DFT results

With r²SCAN, we obtain for LuMgPd2 (space group R-3m, no. 166) a density of 9.45 g/cm³, an energy above competing phases of 20 meV/atom, a cohesive energy of 4.37 eV/atom and a states at Fermi level of 0.47 per eV per atom.
With HSE06, we obtain for MgIBr (space group R3m, no. 160) a theoretical least direct gap of 4.22 eV.
With r²SCAN, we obtain for NiCr2S4 (space group C2/m, no. 12) (remark: the magnetic order is undecided) a largest atomic moment of 2.62 μB, a magnetisation of 0.00 T and a lead of parallel spins over the best other order of -69 meV per magnetic atom. Experimentally, NiCr2S4 (C2/m) has an ordered moment of 1.57 μB (for Cr, 1.8 K, powder neutron diffraction).
With PBEsol, we obtain for YAlSi2 (space group P-3m1) an energy of formation of -0.50 eV/atom.
Calculations on Ba(IO3)2 (barium iodate) (space group Cm, no. 8) with r²SCAN yield a density of 4.56 g/cm³, an energy above competing phases of 40 meV/atom and a cohesive energy of 3.51 eV/atom. Measurements on Ba(IO3)2 (C2/c) find a density of 5.23 g/cm³ (293 K).
Calculations on Na3Sc(BO3)2 (space group P21/c, no. 14) with GW (G₀W₀@r2SCAN) yield a theoretical band gap of 6.66 eV.
With r²SCAN, we obtain for BaPbW2O8 (space group P2, no. 3) a volume of 15.9 Å³/atom.
With HSE06, we obtain for Sc2TeO6 (space group P-31m) a theoretical least direct gap of 4.19 eV, a density of 5.16 g/cm³ and an energy above competing phases of 154 meV/atom.